Simulation summary

Task: estimate the HSE06 result for the point defect Ir$_{P}$ (site 1 of 5) in beryllium diphosphide (BeP$_2$) [C2/c, #15] (sublattice concentration 1/16).
Answer: unit-cell parameter a 10.03 Å, b-axis length 10.02 Å, lattice parameter c 7.907 Å, doped-site bond distance d$_{avg}$, averaged over the 4 nearest neighbours 2.222 Å and atomic volume change ΔΩ/Ω$_0$ 0.358 %

Task: estimate the PBEsol result for FeCuO [P4/nmm, #129] (remark: not the ground state).
Answer: unit-cell parameter a 2.706 Å, lattice parameter c 8.390 Å, volumetric mass density 7.319 g cm⁻³, average nearest-neighbor distance 2.105 Å and closest atom–atom distance 1.973 Å

Q: What does r2SCAN give for Sb substituting for Sn (next to 2 Ge and 2 Sn) in Si2GeSn [Pmm2] (1 in 8)?
A: The unit-cell parameter a is 4.053 Å, the b-axis length is 4.092 Å, the lattice parameter c is 11.60 Å, the doped-site bond distance d$_{avg}$, averaged over the 4 nearest neighbours is 2.725 Å and the atomic volume change ΔΩ/Ω$_0$ is 0.083 %.

Task: estimate the PBEsol result for Co$_3$Ni [P6$_3$/mmc, #194].
Answer: unit-cell parameter a 4.910 Å, lattice parameter c 3.974 Å, volumetric mass density 9.428 g cm⁻³, average nearest-neighbor distance 2.438 Å and closest atom–atom distance 2.435 Å

Task: estimate the r2SCAN result for LaPt$_2$Ag$_3$ [P6/mmm, #191].
Answer: unit-cell parameter a 5.454 Å and lattice parameter c 4.637 Å

Q: What does PBEsol give for Pb substituting for V in paramontroseite VO2 [Pnma] (1 in 8)?
A: The unit-cell parameter a is 10.22 Å, the b-axis length is 2.853 Å, the lattice parameter c is 4.968 Å, the doped-site bond distance d$_{avg}$, averaged over the 6 nearest neighbours is 2.444 Å and the atomic volume change ΔΩ/Ω$_0$ is 13.34 %.

Q: What does HSE06 give for Ca$_5$MgS$_6$ [C2/m, #12]?
A: The unit-cell parameter a is 6.885 Å, the b-axis length is 11.93 Å, the lattice parameter c is 6.882 Å, the volumetric mass density is 2.599 g cm⁻³, the average nearest-neighbor distance is 2.756 Å and the interaxial angle β in the conventional cell is 109.5 degrees.

Q: What does PBEsol give for UCu$_4$Al$_8$ [I4/mmm, #139]?
A: The unit-cell parameter a is 8.743 Å and the lattice parameter c is 5.062 Å.
As measured, UCu4Al8 (I4/mmm) has a = 8.763, c = 5.104 Å (CeMn4Al8 type).

Q: What does r2SCAN give for As substituting for Sn in Pd2CuSn [P4/mmm] (1 in 8)?
A: The unit-cell parameter a is 3.971 Å, the lattice parameter c is 7.766 Å, the doped-site bond distance d$_{avg}$, averaged over the 12 nearest neighbours is 2.766 Å and the atomic volume change ΔΩ/Ω$_0$ is -0.634 %.

Q: What does PBEsol give for the point defect F$_{O}$ (site 4 of 8) in HfNb$_2$TiO$_8$ [Pm, #6] (sublattice concentration 1/16)?
A: The unit-cell parameter a is 6.491 Å, the b-axis length is 4.034 Å, the lattice parameter c is 8.323 Å, the doped-site bond distance d$_{avg}$, averaged over the 3 nearest neighbours is 2.118 Å and the atomic volume change ΔΩ/Ω$_0$ is -0.018 %.

Task: estimate the HSE06 result for the point defect Cr$_{Si}$ in orthorhombic dibarium silicate [Pnma, #62] (sublattice concentration 1/4).
Answer: unit-cell parameter a 7.527 Å, b-axis length 5.833 Å, lattice parameter c 10.37 Å, doped-site bond distance d$_{avg}$, averaged over the 4 nearest neighbours 1.751 Å and atomic volume change ΔΩ/Ω$_0$ 1.549 %

Task: estimate the HSE06 result for CdIn$_4$As$_4$Se [R3m, #160].
Answer: unit-cell parameter a 4.321 Å, lattice parameter c 53.09 Å, volumetric mass density 5.514 g cm⁻³, average nearest-neighbor distance 2.631 Å and closest atom–atom distance 2.608 Å

Task: estimate the r2SCAN result for the point defect Ir$_{Ge}$ in pyrite-type GeN$_2$ (sublattice concentration 1/8).
Answer: unit-cell parameter a 4.704 Å, doped-site bond distance d$_{avg}$, averaged over the 6 nearest neighbours 2.045 Å and atomic volume change ΔΩ/Ω$_0$ 1.669 %

Q: What does r2SCAN give for the point defect Ga$_{Cu}$ in L12-ordered Au$_3$Cu (sublattice concentration 1/8)?
A: The unit-cell parameter a is 4.021 Å, the doped-site bond distance d$_{avg}$, averaged over the 12 nearest neighbours is 2.865 Å and the atomic volume change ΔΩ/Ω$_0$ is 0.683 %.

Q: What does PBEsol give for CsGdS$_2$ [P6$_3$/mmc, #194]?
A: The unit-cell parameter a is 4.080 Å and the lattice parameter c is 15.81 Å.
In experiments on it, a = 4.115, c = 16.014 Å (293 K, diffraction).

Q: What does r2SCAN give for the point defect Br$_{Te}$ (next to 4 Hg) in ordered Cd$_{0.2}$Hg$_{0.8}$Te [I$\bar{4}$, #82] (x_Br = 6.67%)?
A: The unit-cell parameter a is 10.41 Å, the lattice parameter c is 6.607 Å, the doped-site bond distance d$_{avg}$, averaged over the 4 nearest neighbours is 3.082 Å and the atomic volume change ΔΩ/Ω$_0$ is 0.969 %.